DFT results

| Compound | Space group | System | experiment | Method | Remark | Result |
|---|---|---|---|---|---|---|
| Co₂Nb₃Ge₄ | C2/m | on the lattice of Co2Hf3Ge4 | - | DFT-PBEsol | - | computed band gap 0.00 eV |
| In7NAs6 | R3m | - | - | PET-OMat-S (machine-learned potential) | - | shear modulus (Hill average) 24.12 GPa; Young's modulus (Hill average) 62.65 GPa; elastic constant C11 84.33 GPa; elastic constant C12 37.62 GPa; elastic constant C13 29.78 GPa; elastic constant C33 105.0 GPa |
| FrKNaBi | P3̄m1 | on the lattice of FrKNaSb | - | PET-MAD-S 1.6 (machine-learned potential) | - | elastic constant C44 7.66 GPa; Poisson's ratio (Hill average) 0.196; longitudinal speed of sound in a polycrystal 2.260 km/s; transverse speed of sound in a polycrystal 1.389 km/s; elastic Debye temperature 129.4 K |
| Nb₂Ru₃Sn₂ | R3m | +2.25% shear strain between [1-100] and [11-20] | - | PET-OMAD-S (machine-learned potential) | - | energy relative to the unstrained cell 2.222 meV/atom; shear stress 1.814 GPa |
| HfScIr2 | P42/mmc | +3.6% uniaxial strain along [100] | - | DFT (LDA) | doubtful: the cells may differ in a second way, such as a distortion that only some of them made, so their differences needn't come from the stated change | density of states within about 0.4 eV of the Fermi level 0.581 states/eV per atom |
| BeHg3S4 | P-43m | +1.2% biaxial strain in the (001) plane | - | DFT-HSE06 | - | density 6.765 g/cm³; mean distance to the nearest neighbour 2.308 Å; shortest distance from Hg to its first shell of neighbours 2.565 Å; longest distance from Hg to its first shell of neighbours 2.572 Å; strain normal to the (001) plane -1.551 % |
| AgGaS₂ (silver gallium disulfide) | P4̄m2 | - | AgGaS2 (I-42d): volume = 21.15 Å³/atom (diffraction) | PET-OMat-S (machine-learned potential) | - | volume 22.0 Å³/atom |
| Co₄PtSi₅ | P4/m | - | - | AM05 | - | magnetic moment 0.10 μB/atom |
| NaCu₂VS₄ | P4̄2m | - | - | DFT (LDA) | - | electron effective mass 2.77 m_e |
| Sc2YAlN4 | P4mm | - | - | DFT-HSE06 | - | formation energy -1.67 eV/atom |
| Sr2FeIr4Ge3 | P-4m2 | - | - | DFT-r2SCAN | - | formation energy -0.58 eV/atom |
| Ti8W | I4/mmm | - | - | DFT-HSE06 | - | computed band gap 0.00 eV |
| Sc2Hf3N4 | P-3m1 | - | - | BEEF-vdW | - | density of states within about 0.2 eV of the Fermi level 0.305 states/eV per atom |
| VMo₂S₄ | C2/m | +1.2% uniaxial strain along [001] | unstrained VMo2S4 (C2/m): volume = 16.03 Å³/atom (diffraction) | DFT-PBEsol | - | volume 15.4 Å³/atom |
| Rb₃TaS₄ | I4̄3m | - | - | SCAN | - | hole mass (harmonic mean over directions) 1.611 m_e |
| Ba₅Ga₅Sn | P6̄m2 | - | - | DFT-PBEsol | - | volume 29.7 Å³/atom |
| VPt₂S₆ | R3̄ | spins alternating (10-11) planes | - | HISS | doubtful: the run may have ended in a false, metastable or unconverged electronic or spin state | largest spin moment on one atom 1.782 μB |
| Ba₃MoS₆ | C2/m | - | - | PET-MAD-S 1.6 (machine-learned potential) | without LO-TO splitting | highest zone-center phonon 404 cm-1 |
| Hf₂S (dihafnium sulfide) | P6₃/mmc | -1.6% uniaxial strain along [1-100] | - | HSE12s+SOC | - | computed band gap 0.00 eV |
| Ag2CuNTe4 | I-4 | - | - | PET-MAD-S 1.6 (machine-learned potential) | doubtful: it relaxed to a cell whose proportions differ from the given one's by over 8% | bulk modulus 54 GPa |
| CrFe₃Te₄ | P4̄3m | -2% biaxial strain in the (001) plane | - | CHGNet 0.3.0 (machine-learned potential) | - | volume 21.0 Å³/atom |
| Mg₅ZnSe₃Te₃ | P3m1 | -0.75% biaxial strain in the (11-20) plane | - | DFT-HSE06 | - | strain normal to the (11-20) plane 0.724 % |
| WTi₂Al₃ | Amm2 | -1.2% uniaxial strain along [001] | - | SCAN+rVV10 | - | density of states within about 0.2 eV of the Fermi level 0.641 states/eV per atom |
| CMn₂ | P3̄m1 | - | - | r2SCAN+SOC | - | density of states within about 0.2 eV of the Fermi level 0.624 states/eV per atom; largest spin moment on one atom 2.779 μB; largest orbital moment on one atom, in size 0.002 μB |